At the r2SCAN level, Al5As2P3 (Imm2) (remark: doubtful) shows an electron effective mass of 0.33 m_e.

At the MACE-MPA-0 (machine-learned potential) level, Cd2Mg3S6Zn (P1) (remark: without LO-TO splitting) shows a highest zone-center phonon of 331 cm-1.

At the r2SCAN level, lithium arsenide (Fm-3m) shows a volume of 14.0 Å³/atom. Experimentally, Li3As (P63/mmc) has a volume of 16.27 Å³/atom (diffraction).

According to PET-OMAD-S (machine-learned potential), Hf2SSeSi2 (P4mm) (lattice fixed to that of Hf2Ge2SeS) (remark: without LO-TO splitting) has a highest zone-center phonon of 303 cm-1.

According to CHGNet 0.3.0 (machine-learned potential), yttrium niobate (P2/c) (+1.2% uniaxial deformation along [100]) has a lowest optical phonon at the zone centre (negative if imaginary) of 104.8 cm⁻¹.

At the PET-OMat-S (machine-learned potential) level, CN4Ta2Ti3 (P-6m2) (remark: without LO-TO splitting) shows a highest zone-center phonon of 677 cm-1.

At the PBEsol level, ReSSe3Ti (P3m1) shows a magnetic moment of 0.13 μB/atom.

According to PBEsol, Mo2NbTa (C2/m) (remark: without LO-TO splitting) has a highest zone-center phonon of 249 cm-1.